Computed values

When unstrained K2NaAlF6 (Fm-3m) is measured, the highest zone-centre phonon is 590 cm⁻¹ (infrared band). Calculations on elpasolite K2NaAlF6 (-2.25% (111) biaxial strain, out-of-plane dimension fixed) with PBEsol (remark: without LO-TO splitting) yield a highest zone-center phonon of 600 cm⁻¹.
Calculations on PtTiN2 (R-3m) (at 15 GPa) with PBE yield a calculated band gap of 0.0 eV.
Calculations on Li3LaPSb (P3m1) (on the lattice of Li3LaPAs) with SevenNet-0 (machine-learned potential) (remark: without LO-TO splitting) yield a highest zone-center phonon of 389 cm⁻¹.
With r²SCAN, we obtain for Ge3SiO8 (C2) (+1% biaxial strain in the (001) plane) a hole mass (harmonic mean over directions) of 2.762 m_e, an energy relative to the unstrained cell of 0.074 meV/atom and a mean in-plane stress, positive in tension of 0.469 GPa.